Calculated properties

rhombohedral MgCdZnTe₃ (space group R3m); PET-OMAD-S (machine-learned potential); volume 31.8 Å³ per atom
orthorhombic NiCu₃ (space group Pmmm); DFT-r2SCAN; volume 11.1 Å³ per atom
orthorhombic ordered SrSe₀.₈Te₀.₂ (space group Immm); DFT-PBEsol; volume 31.0 Å³ per atom
orthorhombic Rb₂PtSe₂ (space group Immm), +3.6% (100) biaxial strain; SOGGA; volume 30.1 Å³ per atom
hexagonal Sr₂PdAl₂Ga (space group P-6m2); DFT-PBEsol; volume 25.2 Å³ per atom
rhombohedral Be₂Hg₂Zn₃Te₇ (space group R3m); DFT-r2SCAN; volume 28.7 Å³ per atom
MgTlSb (space group P4/nmm); PET-OMAD-S (machine-learned potential); volume 28.4 Å³ per atom
monoclinic Y₆InGa₂P₃ (space group C2/m); DFT-r2SCAN; volume 25.0 Å³ per atom
orthorhombic BaZnLa₂O₅ (space group Immm); DFT-PBEsol; volume 15.3 Å³ per atom; vs observed: BaZnLa2O5 (I4/mcm): volume = 15.37 Å³/atom (diffraction)
trigonal RbLiZnTe₂ (space group P3m1); optB86b-vdW; volume 30.7 Å³ per atom
Co2SbAsS2 (space group P21), +1% uniaxial strain along [001]; DFT-r2SCAN; volume 15.6 Å³ per atom
orthorhombic Ta₂NbAsB₂ (space group Amm2); DFT-HSE06; volume 14.1 Å³ per atom